Simulation summary

crystal	symmetry	case	theory	remark	result	observed
α-bismuth ferrite	-	-	DFT-LDA	-	largest spin moment on one atom 3.538 μB	ordered moment 4.11 μB (rhombohedrally distorted perovskite, single crystal, for Fe)
F7Mn2O5V2	C2, #5	-	PBE+U	-	largest spin moment on one atom 3.640 μB	-
Al4FeHgSe8	F-43m, #216	ε_biax = +2.25% in the (001) plane, all other strains zero	GGA-PBEsol	-	largest spin moment on one atom 3.281 μB; energy relative to the unstrained cell 9.985 meV/atom; mean in-plane stress, positive in tension 3.168 GPa	-
B2Ni5Sc3	P4/mbm, #127	-	GGA-PBE	-	largest spin moment on one atom 0.000 μB	-
manganese tungstate	P2/c, #13	magnetic moments reversed on every other (001) plane	GGA-PBEsol	-	largest spin moment on one atom 4.235 μB; energy relative to the ferromagnetic start -56.52 meV per Mn atom	MnWO4 (P2/c): ordered moment 4.42 μB (for Mn)
MnO2Zn	Pmc21, #26	(001) biaxial strain, ε = -2%	GGA-PBE	-	largest spin moment on one atom 4.362 μB; energy relative to the unstrained cell 5.300 meV/atom; mean in-plane stress, positive in tension -3.115 GPa	-
thortveitite-type manganese pyrophosphate	-	(100) biaxial strain, ε = +0.5%	DFT-LDA	-	largest spin moment on one atom 4.367 μB; energy relative to the unstrained cell 0.287 meV/atom; mean in-plane stress, positive in tension 1.028 GPa	-
ordered MnPS1.5Se1.5	Cm, #8	-	DFT-LDA	-	largest spin moment on one atom 4.414 μB	MnPS1.5Se1.5 (alloy, layered rhombohedral, MnPSe3 type, R-3): ordered moment 4.37 μB (for Mn, 15 K, neutron magnetic PDF)
BaNiO6SrW	F-43m, #216	[001] axis strained uniaxially by -1.6%	GGA-PBEsol	-	largest spin moment on one atom 1.575 μB; energy relative to the unstrained cell 2.058 meV/atom; uniaxial stress, positive in tension -3.190 GPa	-
AgCrHfS4	P2/m, #10	[100] axis strained uniaxially by +0.8%	GGA-PBEsol	-	largest spin moment on one atom 2.772 μB; energy relative to the unstrained cell 0.361 meV/atom; uniaxial stress, positive in tension 0.802 GPa	-
BiMnO6Sr2	Fm-3m, #225	-	r²SCAN	-	largest spin moment on one atom 3.260 μB	-
CrF4Li2O	Cmcm, #63	-	r²SCAN	-	largest spin moment on one atom 2.220 μB	-
manganese metastannate	R-3, #148	in the MnGeO3 lattice	GGA-PBE	-	largest spin moment on one atom 4.688 μB	-
AgCrO2	R3m	-	GGA-PBEsol	not the ground state	largest spin moment on one atom 2.730 μB	-
CsFeS2	Immm, #71	-	r²SCAN	-	largest spin moment on one atom 3.291 μB	-
AlBi2FeO6	R3, #146	[0001] axis strained uniaxially by +2.25%	DFT-LDA	not the ground state	largest spin moment on one atom 4.086 μB	-
CuF6K2W	Fm-3m, #225	-	GGA-PBEsol	-	largest spin moment on one atom 2.316 μB	-
iron	Fm-3m, #225	-	DFT-LDA	doubtful	largest spin moment on one atom 0.022 μB	Fe (γ, Fm-3m): ordered moment 0.7 μB (for Fe, neutron diffraction)
Ag2CdCl6Mn	R3, #146	-	GGA-PBE	-	largest spin moment on one atom 4.301 μB	-
MnNiO6Ti2	R3, #146	-	GGA-PBEsol	not the ground state	largest spin moment on one atom 4.210 μB	-
Cu3O4Ti	P2/m, #10	under 4.5 GPa	r²SCAN	-	largest spin moment on one atom 0.619 μB	-
Hf9Mo4Co	P63/mmc	-	GGA-PBE	-	largest spin moment on one atom 0.000 μB	-
CdMnO2	C2/m, #12	-	WC	-	largest spin moment on one atom 4.045 μB	-
La2Ni9Al	Cmmm	-	GGA-PBE	-	largest spin moment on one atom 0.050 μB	-
cubic europium titanate	-	-	PW91	-	largest spin moment on one atom 6.616 μB	-
orthorhombic Ca3Mn2O7	Cmc21, #36	[001] axis strained uniaxially by -1.5%	DFT-LDA	-	largest spin moment on one atom 2.796 μB	-
CaMg2Ni9	R-3m, #166	-	GGA-PBE	-	largest spin moment on one atom 0.330 μB	-
BiMn2SbO6	R3	spins ferromagnetic	PBEsol+U	-	largest spin moment on one atom 4.177 μB	-
FeNa2O3Rb	Pnma, #62	-	PBE+U	-	largest spin moment on one atom 4.100 μB	-
Al9Co8Ti13	R3m, #160	-	GGA-PBE	-	largest spin moment on one atom 0.530 μB	-
Li5CrF8	R-3m	-	r²SCAN	-	largest spin moment on one atom 2.870 μB	-
Eu2IrZn3	P63/mmc, #194	-	PBE+U	-	largest spin moment on one atom 6.750 μB	-